Computed values

- Al2In3Ga3N8 (P3m1): PBEsol atomic volume 12.6 Å³/atom
- alpha-PbO2-type germanium dioxide: PET-MAD-S 1.6+D3(BJ) (machine-learned potential) atomic volume 9.1 Å³/atom [experiment: GeO2 (P42/mnm): volume = 9.21 Å³/atom (diffraction)]
- NiCu2In4 (R-3m), +3% biaxial strain in the (0001) plane: r²SCAN-L atomic volume 20.3 Å³/atom
- MgCd2Hg2Te5 (I-4m2): r2SCAN atomic volume 35.1 Å³/atom
- Nb2VS3 (R32): r2SCAN atomic volume 14.9 Å³/atom
- silver fluoride (P6_3/mmc), biaxially strained by -1.2% in the (0001) plane: r2SCAN atomic volume 14.0 Å³/atom [experiment: unstrained AgF (Fm-3m): volume = 14.89 Å³/atom (diffraction)]
- vanadium aluminum carbide (R3m): PBEsol atomic volume 11.7 Å³/atom
- Ge2Si (Imm2), under uniaxial strain of -4.5% in the [001] direction: GFN1-xTB (tight binding) atomic volume 23.2 Å³/atom
- InTa3B8 (P6/mmm): PBEsol atomic volume 10.1 Å³/atom
- L12 Ni3Ge (Pm-3m): vdW-DF-cx atomic volume 11.1 Å³/atom
- Co4Si3Ge5 (P-43m): SG4 atomic volume 13.7 Å³/atom
- Ba4P2O (Cmce), biaxially strained by -0.5% in the (001) plane: r2SCAN atomic volume 31.7 Å³/atom
- Na2HgBi (Cmcm): SevenNet-0 (machine-learned potential) (remark: doubtful: it relaxed to a cell whose proportions differ from the given one's by over 8%) atomic volume 30.3 Å³/atom
- TiSe (P63/mmc), -0.5% uniaxial strain along [0001]: rMS-RPBEl atomic volume 17.1 Å³/atom [experiment: unstrained TiSe (P63/mmc): volume = 17.06 Å³/atom (diffraction)]
- Sc4Si3GeO14 (Pm): PBEsol atomic volume 11.3 Å³/atom
- Al5P4As (R3m): LDA atomic volume 20.4 Å³/atom